First-principles data

formula  symmetry  case  functional  remark  result  measured
willemite-II N$_4$Si$_3$  No. 220  -  HSEsol  -  theoretical widest DOS gap near the Fermi level E$_F$ 5.421 eV; theoretical energy gap between occupied and unoccupied states 5.421 eV  N4Si3 (amorphous): band gap 5.0 eV (298 K)
InGaSe$_2$ (indium gallium selenide)  No. 156  Zn at the Ga position (site 1 of 2), 1 out of 8  TASK  doubtful: the moment doesn't fit the electron count, so bands are partly filled on this k-mesh  theoretical widest DOS gap near the Fermi level E$_F$ 1.151 eV; theoretical energy gap between occupied and unoccupied states 0.000 eV  -
WTe$_2$ (tungsten telluride)  -  neutral antisite W on the Te sublattice in a sheet, cell size N$_{atoms}$ = 36  r2SCAN  -  theoretical widest DOS gap near the Fermi level E$_F$ 0.718 eV; theoretical energy gap between occupied and unoccupied states 0.000 eV  -
Zn5Se2Te3  F222  As substituting for Te (site 1 of 2), 1 in 9  PBE  -  theoretical widest DOS gap near the Fermi level E$_F$ 0.871 eV; theoretical energy gap between occupied and unoccupied states 0.000 eV  -
O$_4$SiSn  No. 65  N at the O position (4-fold site), 1 out of 16  PBEsol  -  theoretical widest DOS gap near the Fermi level E$_F$ 0.907 eV; theoretical energy gap between occupied and unoccupied states 0.907 eV  -
S$_4$Se$_2$Te$_4$W$_5$  No. 8  Sb at the W position (next to 3 S, 2 Se and 1 Te), dopant: Sb, 10%  HSE06  -  theoretical widest DOS gap near the Fermi level E$_F$ 0.307 eV; theoretical energy gap between occupied and unoccupied states 0.307 eV; net spin magnetisation per cell 1 μ_B; maximum site-projected spin moment 0.347 μ_B  -
Sr$_2$SnS$_4$ (strontium tin sulfide)  No. 40  neutral Sr-site vacancy (7-fold site), cell size N$_{atoms}$ = 28  HSE03  -  theoretical widest DOS gap near the Fermi level E$_F$ 2.380 eV; theoretical energy gap between occupied and unoccupied states 2.380 eV  -
langasite-type Ba$_3$O$_{14}$P$_2$TeZn$_3$  -  -  HSE06@PBE  -  theoretical widest DOS gap near the Fermi level E$_F$ 4.685 eV; theoretical energy gap between occupied and unoccupied states 4.685 eV  -
Ba3Zr2O7  I4/mmm  P substituting for O (site 3 of 3), 1 in 14  vdW-DF2  -  theoretical widest DOS gap near the Fermi level E$_F$ 1.734 eV; theoretical energy gap between occupied and unoccupied states 0.000 eV  -
HfSSe  No. 8  neutral Hf-site vacancy (next to 3 S and 3 Se), cell size N$_{atoms}$ = 27  HSE06@PBE  -  theoretical widest DOS gap near the Fermi level E$_F$ 1.857 eV; theoretical energy gap between occupied and unoccupied states 1.857 eV  -
SSeSn  No. 8  -  PBE+D3(BJ)  -  theoretical widest DOS gap near the Fermi level E$_F$ 0.750 eV; theoretical energy gap between occupied and unoccupied states 0.750 eV  SSeSn (alloy, P-3m1): band gap 1.59 eV (nanostructure, diffuse reflectance)
Ca$_2$ClN  No. 166  -  HSE06  -  theoretical widest DOS gap near the Fermi level E$_F$ 3.464 eV; theoretical energy gap between occupied and unoccupied states 3.464 eV  -
AlBNP  R3m  neutral P interstitial, 28-atom cell  PBE+D3(BJ)  doubtful  theoretical widest DOS gap near the Fermi level E$_F$ 0.339 eV  -
BaPbAl$_4$Te$_8$ (barium lead aluminum telluride)  No. 89  neutral Al-site vacancy (site 1 of 2), cell size N$_{atoms}$ = 28  HSE06  -  theoretical widest DOS gap near the Fermi level E$_F$ 1.833 eV; theoretical energy gap between occupied and unoccupied states 0.066 eV; net spin magnetisation per cell 1 μ_B; maximum site-projected spin moment 0.079 μ_B  -
Sc3In2N5  C2/m  -  HSE06  -  theoretical widest DOS gap near the Fermi level E$_F$ 2.310 eV; theoretical energy gap between occupied and unoccupied states 2.310 eV  -
Ge3SiO8  P2  -  mBJ  -  theoretical widest DOS gap near the Fermi level E$_F$ 4.440 eV; theoretical energy gap between occupied and unoccupied states 4.440 eV  -
C$_2$HfSi  No. 156  -  r2SCAN  -  theoretical widest DOS gap near the Fermi level E$_F$ 1.008 eV; theoretical energy gap between occupied and unoccupied states 1.008 eV  -
HfSnS2Se2  Pm  neutral Se-on-Sn antisite, 24-atom cell  HSEsol  -  theoretical widest DOS gap near the Fermi level E$_F$ 0.967 eV; theoretical energy gap between occupied and unoccupied states 0.967 eV  -
orthorhombic BaI2  Pnma  Se substituting for I (3-fold site), 6.25% Se  HSE06@PBE  -  theoretical widest DOS gap near the Fermi level E$_F$ 2.183 eV; theoretical energy gap between occupied and unoccupied states 1.772 eV; net spin magnetisation per cell 1 μ_B; maximum site-projected spin moment 0.296 μ_B  -
InGaAl2O6  R3  neutral In-on-Ga antisite, 40-atom cell  HSE06@PBE  -  theoretical widest DOS gap near the Fermi level E$_F$ 4.559 eV; theoretical energy gap between occupied and unoccupied states 4.559 eV  -
CuAu-type GaInP$_2$  -  Si at the In position, dopant: Si, 25%  r2SCAN  -  theoretical widest DOS gap near the Fermi level E$_F$ 0.898 eV; theoretical energy gap between occupied and unoccupied states 0.000 eV  undoped GaInP2 (phase not stated): band gap 1.8 eV
Cd2ZnS3  Cmc21  neutral Cd-on-Zn antisite, 24-atom cell  PBE  -  theoretical widest DOS gap near the Fermi level E$_F$ 1.255 eV; theoretical energy gap between occupied and unoccupied states 1.255 eV  -
InAlAs$_2$ (indium aluminum arsenide)  No. 46  -  HSE06  -  theoretical widest DOS gap near the Fermi level E$_F$ 1.230 eV; theoretical energy gap between occupied and unoccupied states 1.230 eV  -
AlIn2Ga2P5  I-4m2  -  HSE06@PBE  -  theoretical widest DOS gap near the Fermi level E$_F$ 1.842 eV; theoretical energy gap between occupied and unoccupied states 1.842 eV  -
CdZn2O3  R3  Cl substituting for O (site 2 of 4), 1 in 12  LAK  -  theoretical widest DOS gap near the Fermi level E$_F$ 0.812 eV; theoretical energy gap between occupied and unoccupied states 0.000 eV  -
HfTiO4  Pmc21  Sc substituting for Ti, 1 in 4  PBE0  -  theoretical widest DOS gap near the Fermi level E$_F$ 3.852 eV; theoretical energy gap between occupied and unoccupied states 1.285 eV; net spin magnetisation per cell 1 μ_B; maximum site-projected spin moment 0.457 μ_B  HfTiO4 (orthorhombic, Pbcn): optical gap 3.42 eV (film, annealed, indirect allowed transition, XPS Hf:Ti 0.38:0.62, optical absorption)
GeSi  No. 8  -  RPBE  -  theoretical widest DOS gap near the Fermi level E$_F$ 0.535 eV; theoretical energy gap between occupied and unoccupied states 0.535 eV  Si0.5Ge0.5 (alloy, amorphous): optical gap 1.43 eV (film, hydrogenated a-Si,Ge:H, about 50 at.% Ge, magnetron sputtered, Tauc plot)
monoclinic HfO$_2$  No. 14  -  HSE06  -  theoretical widest DOS gap near the Fermi level E$_F$ 5.647 eV; theoretical energy gap between occupied and unoccupied states 5.647 eV  band gap 5.7 eV (monoclinic)
In$_3$Ga$_3$Al$_2$N$_8$ (indium gallium aluminum nitride)  No. 156  -  PBEsol  -  theoretical widest DOS gap near the Fermi level E$_F$ 0.400 eV; theoretical energy gap between occupied and unoccupied states 0.400 eV  -
In$_2$GaN$_3$ (indium gallium nitride)  No. 156  neutral N-site vacancy (site 1 of 6), cell size N$_{atoms}$ = 36  PBEsol  -  theoretical widest DOS gap near the Fermi level E$_F$ 0.306 eV; theoretical energy gap between occupied and unoccupied states 0.000 eV  -
CdHgS$_2$ (cadmium mercury sulfide)  No. 115  -  mBJ  -  theoretical widest DOS gap near the Fermi level E$_F$ 1.522 eV; theoretical energy gap between occupied and unoccupied states 1.522 eV  -
y-O$_7$Si$_2$Y$_2$  -  Ba at the Y position, 1 out of 8  PBE0  -  theoretical widest DOS gap near the Fermi level E$_F$ 5.132 eV; theoretical energy gap between occupied and unoccupied states 2.300 eV; net spin magnetisation per cell 1 μ_B; maximum site-projected spin moment 0.400 μ_B  -